Simulation summary

Task: estimate the MACE-MPA-0 (machine-learned potential) result for PbHgSe2 (R-3m) (external pressure of 1 GPa).
Answer: V/N 26.4 Å3/atom

Task: estimate the GGA-PBEsol result for SnZrO3 (R3m) (under biaxial strain of +0.5% in the (0001) plane).
Answer: V/N 14.5 Å3/atom

Q: What does PET-OMAD-S (machine-learned potential) give for Li2CdZnP2 (R3m)?
A: The V/N is 16.8 Å3/atom.

Task: estimate the GGA-PBE result for Ge3Sb2Se3Te3 (C2/m).
Answer: V/N 28.2 Å3/atom

Q: What does GGA-PBE give for SrSc2B2O7 (R32)?
A: The V/N is 16.8 Å3/atom.

Q: What does GGA-PBEsol give for Cd3Se2Te (P3m1) (under biaxial strain of +3% in the (0001) plane)?
A: The V/N is 31.1 Å3/atom.

Task: estimate the EAM (force field) result for Co2PtCu (Cm).
Answer: V/N 11.9 Å3/atom

Task: estimate the PET-OMAD-S (machine-learned potential) result for MgZnO2 (Pmmn) (+2.4% uniaxial strain along [001]).
Answer: V/N 9.7 Å3/atom

Q: What does r2SCAN+rVV10 give for 1T-TaSe2 (P-3m1)?
A: The V/N is 22.3 Å3/atom.
Experimentally, TaSe2 (P63/mmc) has a volume of 21.58 Å³/atom (diffraction).

Task: estimate the r²SCAN result for Cd4HfSnO8 (P2/m) (external pressure of 7.5 GPa).
Answer: V/N 12.3 Å3/atom

Task: estimate the PET-OMat-S (machine-learned potential) result for CsRbHfI6 (F-43m).
Answer: V/N 47.1 Å3/atom

Task: estimate the PET-OMat-S (machine-learned potential) result for TiTaVN3 (Imm2).
Answer: V/N 9.8 Å3/atom

Task: estimate the GFN1-xTB (tight binding) result for Sn3Ge3Si2 (Pmm2) (uniaxially strained by +2% along [010]).
Answer: V/N 26.9 Å3/atom

Q: What does GGA-PBEsol give for Nb2Ti6Si7Ge (Pmmm) (at 6 GPa)?
A: The V/N is 14.1 Å3/atom.

Task: estimate the GGA-PBE result for In6PAs2Sb3 (Cm).
Answer: V/N 26.7 Å3/atom

Task: estimate the GGA-PBE result for VPtNi (Imm2).
Answer: V/N 13.2 Å3/atom